Simulation summary

In experiments on NbN (Fm-3m), the volume is 10.47 Å³/atom (diffraction). We ran DFT (PBEsol) on niobium(III) nitride (space group #186) and found that its mean atomic volume is 12.9 Å^3/atom.
We ran DFT-LDA on ordered Ge$_{0.25}$Si$_{0.75}$ (space group #63) and found that its incompressibility is 91 GPa.
Experiment gives unstrained WS2 (3R, R3m) a smallest direct gap of 2.06 eV (77 K, A exciton transition energy, exciton binding not added). We ran r2SCAN+D3(BJ) on 3R-WS2 (space group R3m) (-1% uniaxial strain along [0001]) and found that its computed E$_{g}$ (direct) is 1.969 eV.
When Al12 Mo1 Nb1 Ti2 (space group #47) is calculated with PET-OMAD-S (machine-learned potential), the formation energy from the elements is -0.38 eV atom⁻¹.
When S4 Se2 Sn3 (space group #164) is calculated with HSE06@PBE, the computed E$_{gap}$ is 1.15 eV.
We ran DFT (PBE) on Co1 Cr4 Pb4 Ru3 (space group #44) and found that its formation energy from the elements is 0.50 eV atom⁻¹.
We ran DFT (PBE) on Al8 Fe4 Ho1 (space group #139) and found that its lattice parameter along the a axis is 8.687 Å and its unit cell dimension c is 5.018 Å.
When ordered SnS$_{0.25}$Se$_{0.75}$ (space group #47) is calculated with PET-MAD-S 1.6 (machine-learned potential), the mean atomic volume is 26.8 Å^3/atom.